Crystal & Symmetry & System & observed & Theory & Volume per atom [A^3/atom] \\
\hline
chalcopyrite CuAlSe$_{2}$ & I$\bar{4}$2d, No. 122 & -0.5% [001] uniaxial strain & unstrained CuAlSe2 (I-42d): volume = 21.54 Å³/atom (diffraction) & r²SCAN & 21.6 \\
In$_{4}$NAs$_{3}$ & P3m1, No. 156 & - & - & GGA-PBEsol & 24.8 \\
MgAl2O4 spinel & Fd-3m & -1.5% uniaxial strain along [111] & unstrained MgAl2O4 (Fd-3m): volume = 9.42 Å³/atom (diffraction) & GGA-PBEsol & 9.4 \\
Cd2ZnSe2Te & I-4m2 & - & - & GGA-PBEsol & 28.0 \\
IrBiSe & P213 & - & - & SevenNet-l3i5 (machine-learned potential) & 21.7 \\
hexagonal Laves phase YOs$_{2}$ & - & biaxially strained by +1.2% in the (0001) plane & - & PET-OMAD-S (machine-learned potential) & 17.7 \\
perovskite SrVO$_{3}$ & - & - & volume = 11.33 Å³/atom (diffraction) & GGA-PBEsol & 11.1 \\
ordered In$_{0.625}$Ga$_{0.375}$Te & Pm, No. 6 & biaxially strained by +1% in the (001) plane & - & DFT-LDA & 27.8 \\
Ag$_{15}$P$_{4}$S$_{16}$Cl$_{3}$ & I$\bar{4}$3d, No. 220 & - & volume = 21.49 Å³/atom (diffraction) & HSE & 22.3 \\
Sc$_{8}$AsP$_{3}$Te$_{4}$ & R$\bar{3}$m, No. 166 & - & - & r²SCAN+SOC & 22.2 \\
CaSeF$_{6}$ & C2/m, No. 12 & - & - & PET-MAD-S 1.6 (machine-learned potential) & 16.6 \\
ordered Ag$_{2}$Sn$_{0.5}$Si$_{0.5}$STe$_{2}$ & Cm, No. 8 & +1.2% [010] uniaxial strain & - & GGA-PBEsol & 27.4 \\
ordered In$_{0.2}$Al$_{0.8}$P$_{0.8}$As$_{0.2}$ & Imm2, No. 44 & - & - & SOGGA11 & 21.9 \\
Zr3Pt2Si4 & C2/m & - & - & BLYP & 17.9 \\
B2 PdAl & Pm$\bar{3}$m, No. 221 & +1% [111] uniaxial strain & - & MACE-MPA-0 (machine-learned potential) & 14.4 \\
Pb$_{3}$SnSe$_{2}$Te$_{2}$ & P4/mmm, No. 123 & - & - & r²SCAN & 31.7 \\
chalcopyrite CdSnP2 & I-42d & -1% biaxial strain in the (100) plane & - & GGA-PBEsol & 24.9 \\
C$_{4}$H$_{8}$N$_{3}$O$_{4}$P & P1, No. 1 & pressure: 1.5 GPa & C4H8N3O4P (P1) at ambient pressure: volume = 9.61 Å³/atom (293 K, diffraction) & SevenNet-0+D3(BJ) (machine-learned potential) & 8.9 \\
C5H8N4O4 & Cc & - & volume = 9.37 Å³/atom (100 K, diffraction) & rVV10 & 9.1 \\
wurtzstannite Cu$_{2}$ZnSnS$_{4}$ & - & - & Cu2ZnSnS4 (I-4): volume = 20.02 Å³/atom (293 K, diffraction) & r²SCAN & 19.8 \\
Ta$_{4}$W$_{2}$Mo$_{3}$ & P$\bar{3}$m1, No. 164 & - & - & PET-OMAD-S (machine-learned potential) & 16.3 \\
La$_{2}$Ni$_{3}$ & Cmce, No. 64 & +2% [001] uniaxial strain & unstrained La2Ni3 (Cmce): volume = 19.68 Å³/atom (diffraction) & DFT-LDA & 17.9 \\
ordered Cs$_{0.5}$Rb$_{1.5}$PtSb$_{2}$ & Amm2, No. 38 & - & - & MACE-MPA-0 (machine-learned potential) & 37.9 \\
CrRh2Pb & I4/mmm & +2% biaxial strain in the (001) plane & - & GGA-PBEsol & 15.7 \\